formula	symmetry	case	method	remark	result	measured
ZrRuBi	P-62m	at 4 GPa	DFT (PBEsol)	-	density of states within about 0.2 eV of the Fermi level 0.661 states/eV per atom	-
MgPbSn	Fmmm, No. 69	-	MACE-MPA-0 (machine-learned potential)	-	energy of formation -0.01 eV per atom	-
LaAlO<sub>3</sub>	I4/mcm, No. 140	-	SevenNet-0+D3(BJ) (machine-learned potential)	-	volume 10.9 Å³ per atom	LaAlO3 (Pm-3m): volume = 11.11 Å³/atom (diffraction)
In6PSb5	P-4m2	-	DFT (PBEsol)	doubtful: it includes the strain energy of another functional's geometry	energy of formation -0.07 eV per atom	-
hexagonal diamond Si	P6<sub>3</sub>/mmc, No. 194	+1.5% biaxial strain parallel to (0001)	MACE-MPA-0 (machine-learned potential)	-	volume 21.1 Å³ per atom	unstrained Si (Fd-3m): volume = 20.02 Å³/atom (300 K, diffraction)
orthorhombic tridymite (SiO<sub>2</sub>)	C222<sub>1</sub>, No. 20	-1% biaxial strain parallel to (001)	PET-OMAD-S (machine-learned potential)	without LO-TO splitting	top optical phonon 1233 cm⁻¹	unstrained SiO2 (P42/mnm): highest zone-centre phonon = 966.2 cm⁻¹ (Raman)
Co<sub>3</sub>Rh	R-3m, No. 166	-	MACE-MPA-0 (machine-learned potential)	-	lowest optical phonon at the zone centre (negative if imaginary) 88.91 cm⁻¹	-
AuIn	R-3m, No. 166	-	PET-OMAD-S (machine-learned potential)	doubtful: it relaxed to a cell whose proportions differ from the given one's by over 8%	volume 20.6 Å³ per atom	-
AgScPt3O8	R3m	-	MACE-MPA-0+D3(BJ) (machine-learned potential)	-	energy of formation -1.12 eV per atom	-
In<sub>5</sub>GaP<sub>2</sub>As<sub>4</sub>	Cm, No. 8	-	DFT (PBE)	-	volume 27.5 Å³ per atom	-
KBiTi<sub>2</sub>O<sub>6</sub>	Fm-3m, No. 225	at 6 GPa	GLLB-SC	doubtful	hole mass (harmonic mean over directions) 1.612 m_e	-
W<sub>2</sub>Mo<sub>2</sub>SeTe<sub>7</sub>	Pm, No. 6	+2% (001) biaxial strain, out-of-plane dimension fixed	DFT (r2SCAN)	-	density of states within about 0.4 eV of the Fermi level 0.292 states/eV per atom	-
Os	P63/mmc	-	CHGNet 0.3.0 (machine-learned potential)	-	volume 14.4 Å³ per atom	volume = 13.98 Å³/atom (diffraction)
Pt2Co2SiTi3	Pm	-	r2SCAN+rVV10	-	calculated band gap 0.00 eV	-
TaNbCN	P3m1, No. 156	-	RPBE	-	density of states within about 0.2 eV of the Fermi level 0.516 states/eV per atom; mean Fermi velocity 3.760 10⁵ m/s	-
PbSe	Fm-3m, No. 225	keeping the PbS lattice	PET-OMAD-S (machine-learned potential)	-	shear modulus (Hill average) 25.29 GPa; Young's modulus (Hill average) 68.39 GPa; elastic constant C11 197.3 GPa; elastic constant C12 16.80 GPa; elastic constant C44 6.61 GPa; Poisson's ratio (Hill average) 0.352	unstrained PbSe (Fm-3m): Young's modulus = 65.2 GPa (300 K, ultrasonic pulse-echo), Poisson's ratio = 0.29 (300 K, ultrasonic pulse-echo); unstrained PbSe (cubic, Fm-3m): C12 = 19 GPa, C44 = 15.53 GPa (single crystal, 298 K); unstrained PbSe (rock salt, Fm-3m): shear modulus = 25.3 GPa (ultrasonic sound velocity), C11 = 123.7 GPa (298 K)
WC-type HfN	-	-	MACE-MPA-0 (machine-learned potential)	-	energy of formation -1.40 eV per atom	HfN (Fm-3m): formation enthalpy = -371 kJ/mol
GeTaCSn	P3m1, No. 156	at 2 GPa	DFT (PBEsol)	-	change in volume -2.038 %	-
AuGaSeTe	P3m1, No. 156	at 2 GPa	SCAN	-	density of states within about 0.2 eV of the Fermi level 0.190 states/eV per atom; mean Fermi velocity 2.884 10⁵ m/s	-
Ti12In2SnSi	P-6m2	-	LDA (VWN)	-	density of states within about 0.4 eV of the Fermi level 1.148 states/eV per atom	-
rutile GeO2	P42/mnm	+1.5% biaxial strain in the (001) plane, other dimensions held	HSE06@PBE	-	calculated smallest direct gap 2.681 eV	unstrained GeO2 (rutile, P42/mnm): band gap = 4.68 eV
Si<sub>4</sub>C<sub>3</sub>Ge	Pm, No. 6	+2% biaxial strain parallel to (001)	PET-MAD-S 1.6 (machine-learned potential)	-	volume 12.9 Å³ per atom	-
VWN<sub>2</sub>	P-3m1, No. 164	-	DFT (PBE)	-	density of states within about 0.2 eV of the Fermi level 0.505 states/eV per atom; mean Fermi velocity 4.867 10⁵ m/s	-
LuPdIn	P-62m	+1% biaxial strain in the (0001) plane	DFT (PBEsol)	-	volume 20.4 Å³ per atom	-
SnTiO2Se	Pmm2	-	optB88-vdW	doubtful: it relaxed to a cell whose proportions differ from the given one's by over 8%	energy of formation -1.87 eV per atom	-
HfTiI<sub>8</sub>	P2, No. 3	-	hybrid DFT (HSE06)	-	calculated band gap 1.87 eV	-
Zn<sub>2</sub>SSe	P3m1, No. 156	P3m1 site ordering, fraction of unlike pairs = 12%	DFT (PBE)	doubtful: it includes the strain energy of another functional's geometry	energy of formation -0.74 eV per atom	-
Sr2HfNbO6	P4/mmm	-	TPSS	-	density of states within about 0.2 eV of the Fermi level 0.248 states/eV per atom	-
Sc<sub>5</sub>InN<sub>6</sub>	C2/m, No. 12	-	DFT (r2SCAN)	-	volume 11.7 Å³ per atom	-
Ni<sub>2</sub>GeSi	Pmc2<sub>1</sub>, No. 26	+1.5% biaxial strain parallel to (001)	DFT (PBEsol)	-	density of states within about 0.2 eV of the Fermi level 0.287 states/eV per atom	-
Cs2S3	Cmc21	on the lattice of Cs2Se3	DFT (PBE)	doubtful	hole mass (harmonic mean over directions) 6.707 m_e	-
Mn6PtNiN2	P4/mmm, No. 123	+1.2% equibiaxial strain in (001)	PET-OMat-S (machine-learned potential)	-	volume 12.0 Å³ per atom	-